## Fe14CoNi in Pm-3m
PBE results
V/N: 11.5 Å³/atom

## TiWN2 in P-6m2, P-6m2 order with 8% unlike pairs
LDA results
V/N: 9.6 Å³/atom

## ordered AlSb0.25P0.25As0.5 in Pm, -3% biaxial strain in the (001) plane
PET-OMat-S (machine-learned potential) results
V/N: 23.3 Å³/atom

## LiZnSb in P4/nmm
MACE-MPA-0 (machine-learned potential) results
V/N: 21.0 Å³/atom

## hcp In
SCAN results
V/N: 26.4 Å³/atom
measured: In (I4/mmm): volume = 25.49 Å³/atom (diffraction)

## B1 RbCl
PBE results
V/N: 37.4 Å³/atom
measured: volume = 35.60 Å³/atom (diffraction)

## PdNi6 in R-3
MEAM (force field) results
V/N: 11.6 Å³/atom

## Mg4Zn3O7 in Cm
rigid-ion Morse (force field) results
V/N: 9.3 Å³/atom

## Zr2Nb3N5 in R-3m, at 20 GPa
r2SCAN results
V/N: 10.6 Å³/atom

## spinel Lu2CdS4
PBE results
V/N: 24.5 Å³/atom
measured: volume = 23.41 Å³/atom (diffraction)

## GdGa2AlO6 in R3, -1.5% uniaxial strain along [0001]
PBEsol results
V/N: 10.3 Å³/atom

## ordered Rb0.5K0.5Cu in Fm-3m, at 2 GPa
PBEsol results
V/N: 27.4 Å³/atom

## MnFe3Ni12 in P4/mmm, +1.6% biaxial strain in the (001) plane
SevenNet-0 (machine-learned potential) results
V/N: 11.2 Å³/atom

## TaNb2N3 in Immm
MACE-MPA-0 (machine-learned potential) results
V/N: 11.2 Å³/atom

## TlPO3 in P-421c, -1% uniaxial strain along [001]
PBEsol results
V/N: 15.8 Å³/atom

## FeWN2 in P-6m2
SevenNet-l3i5 (machine-learned potential) results
V/N: 10.0 Å³/atom

## TiNbCo4 in F-43m, +1.5% biaxial strain in the (110) plane
PET-MAD-S 1.6 (machine-learned potential) results
V/N: 12.3 Å³/atom

## Ti2MoVSi4 in Pmm2
PET-OMAD-S (machine-learned potential) results
V/N: 14.1 Å³/atom

## ordered CdS0.25Se0.75 in Pm
PET-MAD-S 1.6+D3(BJ) (machine-learned potential) results
V/N: 27.4 Å³/atom

## B1 KF
r2SCAN results
V/N: 18.8 Å³/atom
measured: volume = 19.11 Å³/atom (diffraction)

## ZrWO5 in I4mm
MACE-MPA-0 (machine-learned potential) results
V/N: 20.1 Å³/atom

## PtS in P42/mmc
r2SCAN results
V/N: 18.7 Å³/atom
measured: volume = 18.36 Å³/atom (diffraction)

## Ti3AlSi2 in P63/mmc
PBE results
V/N: 17.3 Å³/atom

## ordered Hf0.5Ti0.5O2 in P-4m2
PBE results
V/N: 10.7 Å³/atom